DFT results

CsPbBiCl6 [P312, trigonal] was studied in PET-MAD-S 1.6 (machine-learned potential), where its ΔEf equals -1.5 eV per atom.

Within HSE, WPdPt [Cmcm] is found to have an atomic volume of 15 Å³/atom.

La3In2 [Immm, orthorhombic] (-1.2% biaxial strain in the (010) plane) was studied in PET-OMAD-S (machine-learned potential), where its strain energy per atom equals 1.920 meV atom⁻¹ and its average in-plane normal stress (+ tensile, − compressive) equals -0.863 GPa.

CaNi2InZn2 [P-3m1, trigonal] was studied in LDA, where its atomic volume equals 16 Å³/atom.

Ga3AlBAs5 [Imm2, orthorhombic] was studied in GGA-PBEsol, where its bulk modulus equals 79 GPa.

Within LDA, HgInPTe [R3m, rhombohedral] (+1.5% biaxial strain in the (10-10) plane) is found to have an average DOS within approximately ±0.2 eV of the Fermi level of 0.042 states/eV per atom, a strain energy per atom of 3.751 meV atom⁻¹ and an average in-plane normal stress (+ tensile, − compressive) of 1.379 GPa.

Within HSE03+SOC, Hf2ZrTi3N6 [C2/m, monoclinic] (+1.6% uniaxial strain along [100]) is found to have an atomic volume of 11 Å³/atom.

Within GGA-PBEsol, Mo3P [Pm-3n, cubic] (on the lattice of V3P) is found to have a ρ(300 K) of 10 micro-ohm cm.

Within GGA-PBEsol, Ir2PdGe3 [P4/mmm] (remark: without LO-TO splitting) is found to have a maximum zone-center phonon frequency (no LO-TO splitting) of 214 1/cm.

Within GGA-PBEsol, Sr2ZnSi3 [Cm, monoclinic] is found to have a crystal density of 4.150 g/cc, an average distance from each atom to its closest neighbor of 2.660 Å, an a of 10.58 Å, a cell length b of 4.285 Å, a lattice constant c of 7.162 Å and a conventional unit cell angle β of 126.8 degrees.

YMgPd6 [P4/mmm] was studied in GGA-PBEsol, where its ΔEf equals -0.6 eV per atom.

Within Stillinger-Weber (force field), HgZn3SeTe3 [R3m, rhombohedral] (at 1 GPa) is found to have a lowest optical-branch frequency at the BZ center (negative for an imaginary mode) of 35.61 1/cm.

Mo3Ag [P2/m, monoclinic] was studied in HSE, where its ΔEf equals 0.5 eV per atom.

MAX-phase Ti2GaN (on the lattice of Ti2AlN) was studied in r²SCAN, where its phonon-limited basal-plane resistivity at 300 K equals 21.36 micro-ohm cm, its c-axis resistivity due to electron-phonon scattering at 300 K equals 24.98 micro-ohm cm, its electron-phonon interaction constant lambda equals 0.275 and its electronic mean free path ℓ at 300 K equals 7.666 nm.

Within HSE, MgCN2 [R-3m, rhombohedral] is found to have a calculated E_gap of 5.1 eV.

Mg2HgSn [Fm-3m, cubic] was studied in vdW-DF2, where its polycrystalline longitudinal sound velocity equals 2.690 km/s, its shear sound speed (polycrystalline) equals 1.175 km/s and its elastic-constant Debye temperature TD equals 134.7 K.

Within GGA-PBEsol, CdAs2PbO6 [R3, rhombohedral] (on the lattice of CdSb2PbO6) is found to have a calculated E_gap of 1.3 eV.

Within HSE, IrBiSe [P213] is found to have a ΔEf of -0.4 eV per atom.

Ti3AuN [Pm-3m] (+3% biaxial strain in the (001) plane) was studied in GGA-PBEsol, where its net magnetic moment μ equals 0.1 μB/atom.

Within PET-OMat-S (machine-learned potential), Au4SiP [R-3m] is found to have an atomic volume of 19 Å³/atom.

HfZr2TiO8 [Pm, monoclinic] (+3% biaxial strain in the (001) plane, other dimensions held) was studied in GW (G0W0@PBE), where its calculated lowest direct bandgap equals 5.541 eV.

ScHfAl4 [F-43m, cubic] was studied in PET-OMat-S (machine-learned potential), where its atomic volume equals 18 Å³/atom.

Within OFR2, Y3Si [Pm-3m, cubic] is found to have an average DOS within approximately ±0.2 eV of the Fermi level of 1.259 states/eV per atom and an avg. Fermi velocity vF of 3.270 10⁵ m/s.

monoclinic WO3 [P2_1/c, monoclinic] (-1% uniaxial strain along [100]) was studied in GGA-PBEsol, where its atomic volume equals 14 Å³/atom. In experiments on unstrained WO3 (P21/c), the volume is 13.24 Å³/atom (diffraction).

Ni3ZnAl2 [P4/mmm, tetragonal] was studied in HSE, where its ΔEf equals -0.6 eV per atom.

LiCuInAlTe4 [I-4] was studied in optB88-vdW, where its reciprocal of the direction-averaged inverse hole effective mass equals 0.438 m₀ and its highest Gamma-point phonon wavenumber of the calculated cell equals 383.4 1/cm.

CdSc2ZrO [P4/mmm, tetragonal] (on the lattice of MgSc2ZrO) was studied in HSE, where its calculated E_gap equals 0.0 eV.

Ta5Mo [P-3m1, trigonal] was studied in HSEsol+SOC, where its atomic volume equals 17 Å³/atom.

TaIrTiAl [F-43m, cubic] was studied in HSE (remark: not the ground state), where its bulk modulus equals 204 GPa.

Within r²SCAN, Ba3OS2 [P-3m1, trigonal] is found to have a ΔEf of -2.5 eV per atom.

Within HSE, InGaAlN3 [P3m1, trigonal] (-2% biaxial strain in the (11-20) plane) is found to have a calculated E_gap of 2.0 eV.

Within HSE06+D3, RhAlI6 [C2, monoclinic] is found to have an average distance from the I site to its 2 nearest neighbors of 2.695 Å.